First-principles data

At the HSE06 hybrid DFT level, Ga2Ag2STe3 (C2) (at 1.5 GPa) shows a cell parameter a of 12.92 angstrom, a lattice constant b of 6.247 angstrom, a unit-cell edge length c of 6.103 angstrom, a density of 5.804 g/cm³, a mean nearest-neighbour distance of 2.480 angstrom and a minimum distance from Ga to its nearest neighbors of 2.312 angstrom.

According to rigid-ion Morse (force field), Zn2MgO3 (I-4m2) (-1.5% biaxial strain in the (110) plane) has a V/N of 11.7 Å³ per atom.

According to BEEF-vdW, Nb3Se2Te4 (P3m1) (at 1 GPa) has a calculated band gap of 0.00 eV.

At the r2SCAN meta-GGA level, Al2La2TeSe3 (Pm) (on the lattice of La2Ga2TeSe3) shows a softest optical mode frequency at q = 0 (negative if unstable) of 75.70 cm^-1.

At the vdW-DF-cx level, Ni5Cr (Cmmm) (remark: doubtful: it includes the strain energy of another functional's geometry) shows a formation energy per atom of 0.00 eV/atom.

According to HSE06 hybrid DFT, RbRuF6 (rubidium hexafluororuthenate(V)) (R-3m) has a formation energy per atom of -2.28 eV/atom.

According to GGA-PBEsol, Al3PSb2 (P3m1) (+1.6% uniaxial strain along [0001], other dimensions held) has a strain energy Es of 2.437 meV atom⁻¹ and a uniaxial stress (tension positive) of 1.896 GPa.

Experimentally, PdSbSe (P213) has a volume of 21.08 Å³/atom (diffraction). At the PET-MAD-S 1.6 (machine-learned potential) level, PdSbSe (Pmn21) shows a V/N of 22.6 Å³ per atom.

At the r2SCAN meta-GGA level, B3N2As (C222) shows a softest optical mode frequency at q = 0 (negative if unstable) of 250.6 cm^-1, an isotropic average of the lattice thermal conductivity tensor at 300 K of 23.77 W/(m K) and a direction-averaged lattice contribution to the thermal conductivity at 300 K with every element isotopically pure of 23.96 W/(m K).

According to HSE06 hybrid DFT, SnIn2Sb (R3m) has a density of states within about 0.2 eV of the Fermi energy of 0.386 states/eV per atom and a mean Fermi velocity ⟨vF⟩ of 8.814 10⁵ m/s.

At the GGA-PBEsol level, W3GeO8 (Immm) shows a V/N of 10.7 Å³ per atom.

At the MACE-MPA-0 (machine-learned potential) level, Bi2Sr5O2 (P4/mmm) shows a formation energy per atom of -1.77 eV/atom.